Crystal; Space group; System; Functional; Remark; Result; experiment
HfS₂Se₂V; -; 2D slab; HSE06; -; workfunction 5.92 eV; -
AlSSe₃Ta; C2/m; -; HSE06+D3(BJ); doubtful: it includes the strain energy of another functional's geometry; E_f -0.88 eV atom⁻¹; -
HfGe₂ (hafnium digermanide); P3₂12; Zr dopant on a Hf site (Zr_Hf), 1 out of 9; r²SCAN+SOC; -; mean density of states in a window of roughly ±0.4 eV centred on E_F 0.345 states/eV per atom; -
fergusonite yttrium tantalate; C2/c; Cd dopant on a Ta site (Cd_Ta), 1 out of 4; mBJ; -; "total spin moment per cell 3 μB; max. atomic spin moment m_s 0.776 μB"; -
ordered YPt₂In₀.₅Al₀.₅; P3̄m1; (101̄0) surface, 3.8 Å thick layer; HSE06; doubtful; mean density of states in a window of roughly ±0.2 eV centred on E_F 0.492 states/eV per atom; -
AlS₂Sn; R3̄m; neutral Al vacancy (V_Al), 28-atom cell, chemical potentials of the pure elements; PET-OMAD-S (machine-learned potential); -; E_f 3.28 eV; -
Fe4RhPt; F-43m; neutral O interstitial, 24-atom cell; HISS; doubtful: the cells may be in different spin or electronic states, so their differences needn't come from the stated change; "mean density of states in a window of roughly ±0.4 eV centred on E_F 0.227 states/eV per atom; spin polarization near E_F -16.63 %; total spin moment per cell 52.08 μB"; -
Nb₂O₆Ta; P4₂/mnm; (001) surface, 8.7 Å thick layer; HSE06; doubtful: it includes the strain energy of another functional's geometry; E_surf 1.13 J/m²; -
Mo₃STe₇Ti; Pm; Cl dopant on a Te site (Cl_Te) (site 1 of 7), 1 out of 14; r²SCAN+rVV10; -; ΔE_sub -0.38 eV; -
Ta2W3Mo2; R-3m; (0001) surface, 12.9 Å film; HSE06; doubtful: it includes the strain energy of another functional's geometry; E_surf 4.37 J/m²; -
GaMg₂Rh; P6₃/mmc; Si dopant on a Ga site (Si_Ga), 1 out of 8; GGA-PBEsol; -; ΔE_sub -0.42 eV; -
CaLaSe₂; I4₁/amd; neutral Se vacancy (V_Se), 32-atom simulation cell; r²SCAN; -; mean density of states in a window of roughly ±0.4 eV centred on E_F 0.429 states/eV per atom; -
ordered Cd₀.₂Hg₀.₄Zn₀.₄Se; Cm; Ga dopant on a Zn site (Ga_Zn) (site 1 of 2), 1 out of 6; HSE06; -; "calculated largest spacing between adjacent energy levels near the Fermi level 0.382 eV; calculated HOMO-LUMO gap 0.000 eV"; -
Ge₄Sn₃; Cm; neutral Ge vacancy (V_Ge) (site 4 of 8), 42-atom supercell, Sn-rich conditions; HSE06; doubtful: it includes the strain energy of another functional's geometry; E_f 2.34 eV; -
BiNbO4; C2/c; (010) surface, 5.6 Å film; r²SCAN; -; calculated minimum direct energy gap 3.297 eV; BiNbO4 (P-1): optical gap = 3.36 eV (at an unstated temperature, by diffuse reflectance, on a polycrystal)
Sr3CaSn4O12; Pm; neutral O vacancy (site 3 of 8), 40-atom cell, from the pure elements; HSE06; -; E_f 4.51 eV; -